First-principles data

| crystal | space group | system | theory | remark | result | lab value |
|---|---|---|---|---|---|---|
| ZrGaAl2 | I4/mmm | at 5 GPa | DFT-LDA | - | lowest optical phonon at the zone centre (negative if imaginary) 70.84 cm⁻¹ | - |
| tetragonal BaCa₂PSb | P4mm, no. 99 | - | r2SCAN meta-GGA | - | volume 38.4 Å³ per atom | - |
| SrGeSe2 | Cm | - | r²SCAN-L | - | volume 28.7 Å³ per atom | - |
| tetragonal Rh₂ZnIn | P4/mmm, no. 123 | -1% isotropic strain within the (110) plane | DFT (PBEsol) | - | volume 14.5 Å³ per atom | - |
| trigonal InAl₂SbAs₂ | P3m1, no. 156 | - | r2SCAN meta-GGA | - | volume 26.9 Å³ per atom | - |
| Zn3Ga2Se6 | R3 | +2% uniaxial strain along [0001], other dimensions held | DFT (PBEsol) | doubtful | mean electronic relative permittivity 7.587; long-wavelength refractive index (mean over directions) 2.755 | - |
| orthorhombic Bi₂O₂S | Pnnm, no. 58 | pressure: 4 GPa | DFT (PBEsol) | - | volume 16.7 Å³ per atom | - |
| tetragonal ZrGa₂Al | P4/mmm, no. 123 | - | DFT (PBEsol) | - | density of states within about 0.2 eV of the Fermi level 0.462 states/eV per atom; shear modulus (Hill average) 45.64 GPa; Young's modulus (Hill average) 119.8 GPa; elastic constant C11 144.0 GPa; elastic constant C12 85.25 GPa; elastic constant C13 81.55 GPa | - |
| Y2PdAg | P4/mmm | +2% biaxial strain in the (110) plane | DFT-LDA | doubtful | mean Fermi velocity 4.615 10⁵ m/s; energy relative to the unstrained cell 6.605 meV/atom | - |
| infinite-layer SrCuO₂ | P4/mmm, no. 123 | - | OFR2 | - | energy of formation -1.84 eV per atom | - |
| monoclinic MnVCo₆Si₄ | C2/m, no. 12 | - | SevenNet-0 (machine-learned potential) | doubtful: it relaxed to a cell whose proportions differ from the given one's by over 8% | lowest optical phonon at the zone centre (negative if imaginary) 39.84 cm⁻¹ | - |
| orthorhombic V₆MoRh | Cmmm, no. 65 | - | PET-MAD-S 1.6 (machine-learned potential) | - | volume 13.6 Å³ per atom | - |
| monoclinic Ge₅SSeTe₃ | Cm, no. 8 | +2% biaxial (001) strain at constant perpendicular cell length | HSE06 hybrid DFT | without LO-TO splitting | top optical phonon 256 cm⁻¹ | - |
| monoclinic As₄SeS₃Br₄ | Cm, no. 8 | - | HSE06+D3 | - | mean distance from Se to its 3 nearest neighbours 2.575 Å; mean distance from S to its 3 nearest neighbours 2.486 Å | - |
| cubic CuBC₄N₄ | P4̄3m, no. 215 | +1.2% isotropic strain within the (111) plane | r2SCAN meta-GGA | without LO-TO splitting | top optical phonon 2311 cm⁻¹ | - |
| tetragonal MgC₂ | P4₂/mnm, no. 136 | - | r2SCAN meta-GGA | - | lattice constant a 3.936 Å; lattice constant c 4.934 Å; density 2.099 g/cm³; mean distance to the nearest neighbour 1.550 Å; mean distance from Mg to its 2 nearest neighbours 2.161 Å | a = 3.934, c = 5.021 Å (powder, diffraction), density 2.07 g/cm³ (tetragonal) |
| orthorhombic V₂Al | Cmcm, no. 63 | pressure: 6 GPa | DFT-LDA | - | density of states within about 0.2 eV of the Fermi level 0.899 states/eV per atom | - |
| BaZrO3 | I4/mcm | -3% biaxial strain in the (001) plane | r2SCAN meta-GGA | - | volume 14.3 Å³ per atom | unstrained BaZrO3 (Pm-3m): volume 14.73 Å³/atom (diffraction) |
| orthorhombic Ta₅NbN₆ | Imm2, no. 44 | - | r2SCAN meta-GGA | - | energy of formation -1.36 eV per atom | - |
| CuCrSe2 | R3m | at 10 GPa | HSE12 | - | largest spin moment on one atom 3.045 μB | - |
| rhombohedral Hf₂TiN₂ | R3m, no. 160 | constrained to the Hf₂ZrN₂ lattice | r2SCAN meta-GGA | doubtful | resistivity at 300 K 202.2 μΩ cm | - |
| monoclinic Ga₂AlInAs₃Sb | Cm, no. 8 | +2% isotropic strain within the (100) plane | PET-OMat-S (machine-learned potential) | - | energy relative to the unstrained cell 7.876 meV/atom; mean in-plane stress, positive in tension 2.274 GPa | - |
| tetragonal CoAuSn | I4/mmm, no. 139 | - | MACE-MPA-0 (machine-learned potential) | - | lowest optical phonon at the zone centre (negative if imaginary) 56.94 cm⁻¹ | - |
| cubic Ra₂LaPO₆ | Fm3̄m, no. 225 | - | PET-MAD-S 1.6 (machine-learned potential) | - | bulk modulus 144 GPa | - |
| W3NbC4 | Amm2 | - | DFT (PBEsol) | without LO-TO splitting | top optical phonon 716 cm⁻¹ | - |
| orthorhombic Hf₂Ti₂CN₃ | Pmm2, no. 25 | - | PET-OMat-S (machine-learned potential) | - | shear modulus (Hill average) 155.6 GPa; Young's modulus (Hill average) 387.6 GPa; Poisson's ratio (Hill average) 0.246; longitudinal speed of sound in a polycrystal 6.922 km/s; transverse speed of sound in a polycrystal 4.019 km/s; elastic Debye temperature 598.5 K | - |
| orthorhombic InGaZnO₄ | Imma, no. 74 | - | DFT (PBEsol) | - | energy of formation -1.68 eV per atom | - |
| Li4SrN2 | I41/amd | - | PBEsol+D3 | - | theoretical band gap 1.03 eV | - |
| SrBi2O4 | R-3m | - | DD-r²SCANH | - | theoretical band gap 3.86 eV | - |
| tetragonal TaAs | I4₁md, no. 109 | applied [001]–[110] shear of +1.5% | DFT-LDA | - | energy relative to the unstrained cell 1.049 meV/atom; shear stress 1.335 GPa | - |
| orthorhombic PdIn | Pnma, no. 62 | - | r2SCAN meta-GGA | - | volume 18.2 Å³ per atom | - |
| orthorhombic TiAl₂ | Cmmm, no. 65 | - | r2SCAN meta-GGA | - | density of states within about 0.2 eV of the Fermi level 0.404 states/eV per atom; Drude plasma energy (mean over directions) 3.549 eV; resistivity times mean free path, ρλ (mean over directions) 19.54 10⁻¹⁶ Ω m² | - |